First-principles data

| crystal | space group | case | functional | result | experimental value |
|---|---|---|---|---|---|
| InHf2N | P6_3/mmc | - | MS-B86bl | ΔEf -1.0 eV per atom | - |
| FeCaOS | Cmc2_1 | - | HSE06 hybrid DFT | electron effective mass m* 1.01 m_e | - |
| InSnRbBr6 | P312 | - | r2SCAN meta-GGA | bulk modulus B 12 GPa | - |
| AgCu3In2 | P3m1 | - | HSE06 hybrid DFT | calculated Eg 0.0 eV | - |
| MnRuNiAl | F-43m | +1.5% uniaxial strain along [001] | DFT (PBEsol) | min. optical phonon freq. at Γ (imag. as negative) 198.3 cm^-1 | - |
| Al3Ru4Mo | P4/mmm | - | r2SCAN meta-GGA | ΔEf -0.6 eV per atom | - |
| SnPd5Y | P4/mmm | - | HISS | density of states within about 0.2 eV of the Fermi energy 0.151 states/eV per atom | - |
| Zn2Li2Ca | I4/mmm | on the lattice of CaCu2Zn2 | r2SCAN meta-GGA | average nearest-neighbor distance 2.581 Å; average distance from the Li site to its 5 nearest neighbors 2.459 Å | - |
| RhV | Cmmm | - | SevenNet-0 (machine-learned potential) | volume per atom 14 Å^3/atom | RhV (P4/mmm): volume 13.58 Å³/atom (diffraction) |
| Cs2TaOF5 | I4mm | - | MACE-MPA-0 (machine-learned potential) | elastic modulus C44 4.21 GPa; Poisson's ratio from the Hill-averaged bulk and shear moduli 0.377; polycrystalline longitudinal sound velocity 1.913 km/s; transverse wave speed cT in a polycrystalline solid 0.850 km/s; θD^el 99.85 K | - |
| HgMg4S2Se3 | R3m | - | PET-OMAD-S (machine-learned potential) | bulk modulus B 50 GPa | - |
| AuIrSc4 | P4/mmm | on the lattice of Ti4IrAu | PET-OMat-S (machine-learned potential) | min. optical phonon freq. at Γ (imag. as negative) 74.81 cm^-1 | - |
| Ta5Ru | Cmmm | - | r2SCAN meta-GGA | ΔEf -0.2 eV per atom | - |
| AlAsSiSe | P3m1 | - | optB88-vdW | min. optical phonon freq. at Γ (imag. as negative) 67.54 cm^-1 | - |
| PbAl2HgBr4 | C2/m | on the lattice of HgTl2PbBr4 | DFT (PBEsol) | density of states within about 0.2 eV of the Fermi energy 0.170 states/eV per atom | - |
| Ti6Si2P | P-62m | - | PET-OMat-S (machine-learned potential) | ΔEf -0.8 eV per atom | - |